Simulation summary

Formula; Symmetry; System; Functional; Remark; Calculated min. direct gap [eV]; experiment
Ga2GeNa2S6; Fdd2, no. 43; using the r²SCAN-relaxed structure; r2SCAN with spin-orbit coupling; -; 3.25; band gap 3.29 eV (orthorhombic)
h-terbium indate; -; using the r²SCAN-relaxed structure; r2SCAN0; 4f levels left out; 4.79; -
weissbergite (thallium antimony sulfide); -; structure relaxed with r2SCAN+rVV10; DFT-HSE06; -; 1.88; smallest direct gap 1.69 eV (300 K, reflectivity)
wurtz-stannite Cu2MgS4Si; -; -; OFR2; -; 1.90; band gap 3.2 eV (powder, UV/Vis/NIR diffuse reflectance)